tetragonal ZnSiAs₂ in I4̄2d, No. 122 | dielectric-dependent hybrid r²SCAN | calculated bandgap including spin-orbit coupling 1.80 eV [measured: band gap 1.74 eV (chalcopyrite, 298 K, pseudodirect)]
trigonal Te in P3₁21, No. 152 | HSE06 | calculated bandgap including spin-orbit coupling 0.42 eV [measured: Te (phase not stated): band gap 0.34 eV (4.2 K)]
tetragonal CuGaS₂ in I4̄2d, No. 122 | r²SCAN+rVV10 | calculated bandgap including spin-orbit coupling 1.27 eV [measured: band gap 2.4 eV]
tetragonal BaTiO₃ in P4mm, No. 99 | HSE06 | calculated bandgap including spin-orbit coupling 3.28 eV [measured: BaTiO3 (tetragonal, P4mm): band gap 3.2 eV (approximate)]
orthorhombic SrSnO₃ in Pnma, No. 62 | HSE06 | calculated bandgap including spin-orbit coupling 3.58 eV [measured: SrSnO3 (perovskite, Pnma): optical gap 4.06 eV]
orthorhombic LaScO₃ in Pnma, No. 62 | HSE06 | calculated bandgap including spin-orbit coupling 5.84 eV [measured: band gap 6.0 eV (onset of optical conductivity)]
LaAlO3 in R-3c | r²SCAN+rVV10 | calculated bandgap including spin-orbit coupling 4.28 eV [measured: band gap 5.5 eV (rhombohedral perovskite, single crystal, 300 K, VUV optical absorption)]
cubic AlSb in F4̄3m, No. 216 | HSE06 | calculated bandgap including spin-orbit coupling 1.56 eV [measured: band gap 1.6 eV (sphalerite, 298 K)]
cubic ZnTe in F4̄3m, No. 216 | HSE06 | calculated bandgap including spin-orbit coupling 2.05 eV [measured: band gap 2.2 eV (cubic, 298 K)]
tetragonal AlInAs₂ in P4̄m2, No. 115 | dielectric-dependent hybrid r²SCAN | calculated bandgap including spin-orbit coupling 1.62 eV
cubic PbS in Fm3̄m, No. 225 | HSE06 | calculated bandgap including spin-orbit coupling 0.44 eV [measured: band gap 0.4 eV (298 K)]
MgGeAs2 in I-42d | HSE06 | calculated bandgap including spin-orbit coupling 1.53 eV
tetragonal SnO₂ in P4₂/mnm, No. 136 | dielectric-dependent hybrid r²SCAN | calculated bandgap including spin-orbit coupling 4.00 eV [measured: band gap 3.5 eV (n-type electrode)]
cubic CuCl in F4̄3m, No. 216 | r²SCAN+rVV10 | calculated bandgap including spin-orbit coupling 0.87 eV [measured: band gap 3.4 eV (direct)]